Calculations on MoVN2 in #123 with DFT-LDA yield a cell volume per atom of 9.1 Å^3/atom.

With r2SCAN+D3(BJ), we obtain for SnSiO4 in Cmmm a lowest optical-branch frequency at the BZ center (negative for an imaginary mode) of 146.1 cm⁻¹, an average high-frequency dielectric constant of 3.723 and a static refractive index n(0) averaged over directions of 1.930.

With DFT (PBEsol), we obtain for Re2RbO6 in #227 a D_calc of 6.845 g/cm3, an average nearest-neighbor distance ⟨d_NN⟩ of 2.063 Å, a unit-cell parameter a of 10.24 Å and a mean distance between the rhenium site and the 6 closest atoms of 1.921 Å.

With DFT-LDA, we obtain for a sheet of CoCrCl6 (+2% uniaxial strain along a shortest lattice vector) a maximum site-projected spin moment of 2.681 Bohr magnetons.

With r2SCAN+D4, we obtain for Al2AsSb in P3m1 an E_form of -0.37 eV/atom.

Calculations on Pb2SnTiO6 in Pmm2 (on the lattice of Ba2SnTiO6) with SevenNet-l3i5 (machine-learned potential) (remark: without LO-TO splitting) yield an ω_max(Γ) of 641 cm⁻¹.

With GFN1-xTB (tight binding), we obtain for Al3P2As in Imm2 (-2.25% uniaxial strain along [001], other dimensions held) a strain-induced change in total energy of 3.445 meV atom⁻¹ and a uniaxial stress (tension positive) of -2.311 GPa.

With rVV10, we obtain for 2H-tungsten(IV) telluride (-0.75% uniaxial strain along [1-100]) a lowest optical-branch frequency at the BZ center (negative for an imaginary mode) of 20.89 cm⁻¹.

With PET-OMat-S+D3(BJ) (machine-learned potential), we obtain for BiSbTe2 in #156 a cell volume per atom of 32.6 Å^3/atom.

Calculations on Ru4GeSi3 in #146 with PET-OMat-S (machine-learned potential) (remark: without LO-TO splitting) yield an ω_max(Γ) of 420 cm⁻¹.

Calculations on TiYO2S in #123 with MACE-MPA-0 (machine-learned potential) yield a bulk modulus of 131 GPa.

Measurements on ZnTe (F-43m) find a volume of 28.22 Å³/atom (diffraction). Calculations on zinc telluride in #180 with DFT (r2SCAN) yield a cell volume per atom of 26.0 Å^3/atom.

With DFT (r2SCAN), we obtain for Mn8MgO13 in #148 a maximum site-projected spin moment of 4.000 Bohr magnetons.

With DFT (PBE), we obtain for Fe6CoPd in Amm2 (on the lattice of Fe6CoNi) a net magnetic moment μ of 2.13 μB per atom.

With rev-vdW-DF2, we obtain for Bi4SeTe5 in Cm a cell volume per atom of 33.2 Å^3/atom.

Calculations on Sn3Si in #156 (-3% biaxial strain in the (0001) plane) with PBE+D3 yield a cell volume per atom of 30.5 Å^3/atom.